DFT results

Crystal & Space group & System & Functional & Remark & Result & experimental value \\
\hline
MnNiCl6 & #162 & - & r²SCAN+rVV10 & doubtful & harmonic average of the effective mass of holes over crystal directions 1.731 m_e & - \\
Rh6IrPt & #123 & - & PBEsol & - & cell volume per atom 14 Å3/atom & - \\
LiMnAu2 & #225 & - & r2SCAN & - & cell volume per atom 16 Å3/atom & - \\
HfZrS3 & #12 & +2.4% uniaxial deformation along [100] & r2SCAN & - & longest Zr bond length in the first coordination shell 2.625 Å; mean lateral strain ε_lat -0.591 % & - \\
Ga2Al4Sb3As3 & P3m1 & - & GAM & - & theoretical lowest direct band-gap energy E_dir 0.145 eV & - \\
palladium & #229 & - & HSEsol & - & theoretical E_g 0.0 eV & Pd (phase not stated): band gap = 0 eV (a metal, no gap) \\
ST12 silicon & - & - & HSE06 & - & unit cell dimension a 5.642 Å; c-axis lattice parameter 6.785 Å; density ρ 2.591 g/cc; mean nearest-neighbour distance 2.358 Å; d_min(Si–any atom) 2.358 Å & Si (Fd-3m): density = 2329 kg/m³, or 2.329 g/cm³ (293 K); Si (P43212): a = 5.69, c = 6.77 Å (nanostructure, selected-area electron diffraction) \\
LiAgAlInS4 & I-4 & +2.25% shear strain between [001] and [100] & HSE06 & - & theoretical E_g 3.0 eV & - \\
LaCu3Al2 & #191 & - & HSE12s & - & frequency of the lowest Γ-point optical mode (negative values denote imaginary frequencies) 44.54 cm⁻¹ & - \\
Ru5Rh & #12 & biaxial ε_∥ = -1.2%, (001) plane & PBEsol & - & cell volume per atom 13 Å3/atom & - \\
Cs2Rh2NiS4 & Fmmm & - & PBEsol & - & cell volume per atom 25 Å3/atom & - \\
In3PAsSb & #6 & -1.2% uniaxial deformation along [100] & r2SCAN & - & reflectivity R(λ = 589 nm) 38.68 %; RI at 589 nm 4.006; RI at 193 nm 1.055; imaginary part of the refractive index at 193 nm 2.345 & - \\